formula & symmetry & case & theory & remark & result & measured \\
\hline
LiBa24Sb6I29 & C2/m & - & HSEsol & - & computed band gap in the presence of spin-orbit coupling 0.88 eV; mass per unit volume 4.30 g cm⁻³; energy above the lowest-energy combination of other phases 46 meV per atom & - \\
Yb4Os7Ge6 & Im-3m, No. 229 & - & DFT-r2SCAN & - & incompressibility 178 GPa & - \\
KIr2Sb2 & I4/mmm, No. 139 & - & r2SCAN+rVV10 & - & incompressibility 51 GPa & - \\
ordered NiGe0.125Si0.875 & P-1, No. 2 & - & DFT-r2SCAN & - & average vacancy-set energy 1.22 eV & - \\
Na4MgMoN4 & I222, No. 23 & - & DFT-r2SCAN & - & total magnetic moment per atom 0.0 μB/atom & - \\
CaF2-type CoSi2 & - & gallium dissolved at low concentration & DFT-r2SCAN & - & solution enthalpy ΔH_sol of gallium 0.51 eV; enthalpy of dissolution per Ga atom at saturation 0.51 eV; volume change per Ga solute atom 3.3 Å3; heat of solution at saturation minus that from the element 0.00 eV & - \\
NaRuO3 & Pn-3, No. 201 & - & DFT-r2SCAN & - & modulus of rigidity 30 GPa; Young modulus 80 GPa & - \\
Ti3BO & Pmn2_1, No. 31 & - & DFT-r2SCAN & - & computed Eg 0.0 eV & - \\
Li2WO4·H2O & Ama2, No. 40 & - & DFT-r2SCAN & - & modulus of rigidity 12 GPa; Young modulus 30 GPa & - \\
YFe2Ga2B & P4/mmm, No. 123 & - & DFT-r2SCAN & - & largest atom-resolved magnetic moment 2.04 μ_B; Js 0.00 T; magnitude of the spin polarization at the Fermi level 0.00 %; min(E_non-FM) − EFM -59 meV per magnetic atom & - \\
Ti4Ni15Sb & P4/m, No. 83 & - & DFT-r2SCAN & - & mean atomic volume 12 Å³ per atom & - \\
Ti3Mo4 & R-3m, No. 166 & (11-20) surface plane & DFT-r2SCAN & - & specific surface energy 2.4 J/m^2 & - \\
Al7O9N & C2/m & - & DFT-r2SCAN & - & mass per unit volume 3.39 g cm⁻³; energy above the lowest-energy combination of other phases 136 meV per atom; cohesive energy per atom 6.24 eV atom⁻¹ & - \\
In14AlSb3As12 & P1, No. 1 & - & DFT-HSE06 & - & total magnetic moment per atom 0.0 μB/atom & - \\
HfSeS & P-3m1 & (01-14) surface & DFT-r2SCAN & - & specific surface energy 0.4 J/m^2 & - \\
Ga2S3 & P6_3cm, No. 185 & - & r2SCAN+rVV10, without spin-orbit coupling, over all directions & - & electron effective mass m* 0.42 m0 & - \\
Cu6RuV8ReO32 & C2/m, No. 12 & - & r2SCAN+U+rVV10 & - & mean atomic volume 10 Å³ per atom & - \\
In3W4Se11 & P321, No. 150 & - & vdW-DF3-opt2 & - & mass per unit volume 7.57 g cm⁻³; energy above the lowest-energy combination of other phases 23 meV per atom & - \\
Hf2OsSi2 & C2/m & - & DFT-r2SCAN & - & total magnetic moment per atom 0.0 μB/atom & - \\
K2CoCr4O14·2H2O & P-1 & - & r2SCAN+U & the magnetic order is undecided & total magnetic moment per atom 0.1 μB/atom & - \\
Ba2CdZrO5 & Ima2, No. 46 & - & DFT-HSE06 & - & computed direct gap Eg^dir 3.56 eV & - \\
Pt2RhO6 & P4_2/mnm, No. 136 & - & DFT-r2SCAN & - & mass per unit volume 10.15 g cm⁻³; energy above the lowest-energy combination of other phases 22 meV per atom; cohesive energy per atom 4.47 eV atom⁻¹; total density of states (TDOS) at EF 0.40 per eV per atom & - \\
Ta4NiRuC & F-43m & (100) surface & DFT-r2SCAN & - & work function 3.5 eV & - \\
Pa3P4 & I-43d, No. 220 & - & DFT-r2SCAN & - & mean atomic volume 20 Å³ per atom & volume = 20.00 Å³/atom (diffraction) \\
CoGa5(BO3)6 & P-3 & - & DFT-r2SCAN & - & mass per unit volume 4.98 g cm⁻³; energy above the lowest-energy combination of other phases 11 meV per atom; cohesive energy per atom 5.84 eV atom⁻¹ & - \\
Mg2ZnO3 & I4/mmm, No. 139 & - & DFT-HSE06 & or more & smallest HSE06 direct gap between the first and second conduction bands near the band edge 3 eV & - \\
Mg2InSbTe2 & Cmc2_1, No. 36 & - & DFT-HSE06 & - & ΔHf -0.7 eV atom⁻¹ & - \\
CdSiP2 & Pca2_1, No. 29 & anion: P & DFT-r2SCAN & - & ΔE_hydrolysis (to PH3) -1.45 eV per H₂O & - \\
PaFeSn & F-43m & - & DFT-r2SCAN & - & mass per unit volume 10.25 g cm⁻³; energy above the lowest-energy combination of other phases 195 meV per atom; cohesive energy per atom 4.81 eV atom⁻¹; total density of states (TDOS) at EF 0.52 per eV per atom & - \\
Cs4ICl3 & P4/mmm & - & r2SCAN+rVV10 & - & mass per unit volume 4.25 g cm⁻³; energy above the lowest-energy combination of other phases 26 meV per atom; cohesive energy per atom 3.24 eV atom⁻¹ & - \\
Ti2AuC MAX phase & - & - & DFT-PBEsol & - & mean atomic volume 14 Å³ per atom & - \\
Li2PtS2 & Cmc2_1, No. 36 & - & rev-vdW-DF2 & - & total magnetic moment per atom 0.0 μB/atom & - \\